First-principles data

tetragonal Yb$_{2}$MgSi$_{2}$ (P4/mbm, No. 127) | r2SCAN+rVV10 | volume 21.5 A^3/atom
orthorhombic MgIr$_{3}$ (Imm2, No. 44) | r²SCAN | volume 14.4 A^3/atom
W2C (P-31m) | r²SCAN | volume 12.5 A^3/atom
rhombohedral Ba$_{4}$CeO$_{6}$ (R$\bar{3}$c, No. 167) | r²SCAN | volume 19.4 A^3/atom
hexagonal RbLaO$_{2}$ (P6$_{3}$/mmc, No. 194) | r²SCAN | volume 19.8 A^3/atom [experiment: RbLaO2 (R-3m): volume = 19.82 Å³/atom (diffraction)]
cubic Pd$_{2}$CdPb (Fm$\bar{3}$m, No. 225) | r²SCAN | volume 18.5 A^3/atom
orthorhombic AlTaO$_{4}$ (aluminum orthotantalate) (Cmmm, No. 65) | r2SCAN+rVV10 | volume 10.2 A^3/atom [experiment: AlTaO4 (C2/m): volume = 11.73 Å³/atom (diffraction)]
cubic perovskite strontium titanium trioxide | rev-vdW-DF2 | volume 12.0 A^3/atom [experiment: volume = 11.85 Å³/atom (diffraction)]
tetragonal Ni$_{2}$PtBe$_{2}$ (P4/nmm, No. 129), non-spin-polarized | GGA-PBE | volume 10.4 A^3/atom
rhombohedral Ni$_{5}$S$_{8}$ (R$\bar{3}$m, No. 166) | GGA-PBE | volume 15.7 A^3/atom
triclinic Nd$_{2}$P$_{2}$SeS (P$\bar{1}$, No. 2) | r²SCAN | volume 22.9 A^3/atom
rutile-type zirconium(IV) oxide | r2SCAN+rVV10 | volume 12.8 A^3/atom [experiment: ZrO2 (P21/c): volume = 11.74 Å³/atom (diffraction)]